formula, space group, case, method, remark, result, observed
tetragonal GeO₂, -, +1.2% (001) biaxial strain, WC, -, calculated lowest direct bandgap 1.354 eV, "unstrained GeO2 (rutile, P42/mnm): band gap = 4.6 eV"
trigonal lanthanum yttrium oxide LaYO₃, P3m1, -, LDA, -, formation enthalpy -3.86 eV atom⁻¹, -
trigonal NbSiC₂, P3m1, -, SevenNet-l3i5 (machine-learned potential), -, bulk modulus 192 GPa, -
trigonal lithium hafnium fluoride Li₂HfF₆, P3̄1m, -, GW (G0W0@PBE), -, calculated lowest direct bandgap 11.85 eV, -
orthorhombic yttrium niobium oxide YNbO₄, Cmmm, -, PBE, -, wavenumber of the lowest-lying optical phonon at the Brillouin zone centre (negative if imaginary) -213.0 cm⁻¹; direction-averaged optical dielectric constant 5.261; zero-frequency electronic refractive index (directional average) 2.294, -
monoclinic tantalum titanium nitride Ta₄Ti₂N₃, C2/m, -, MACE-MPA-0 (machine-learned potential), -, bulk modulus 275 GPa, -
Ti2TaVSi4, Pmm2, -, PBE, -, formation enthalpy -0.39 eV atom⁻¹, -
tetragonal magnesium chromium oxide MgCr₂O₄, I4₁/amd, -, r2SCAN, -, calculated band-gap energy 2.52 eV, MgCr2O4 (Fd-3m): band gap = 2.98 eV (nanostructure)
BC2N, P2221, -1.6% biaxial strain in the (010) plane, PBE0, -, calculated lowest direct bandgap 4.125 eV, -
orthorhombic ordered WSe₁.₅Te₀.₅, Pmn2₁, -, LDA, doubtful, m_e* 0.42 m_e, -
orthorhombic lead bismuth tantalum oxide Pb₂BiTaO₆, Pmm2, -, HSE06, -, calculated lowest direct bandgap 2.448 eV, -
Ta4Ge3C, Pm, -, PBEsol, -, N(E) within ~0.2 eV of E_F 0.486 states/eV per atom, -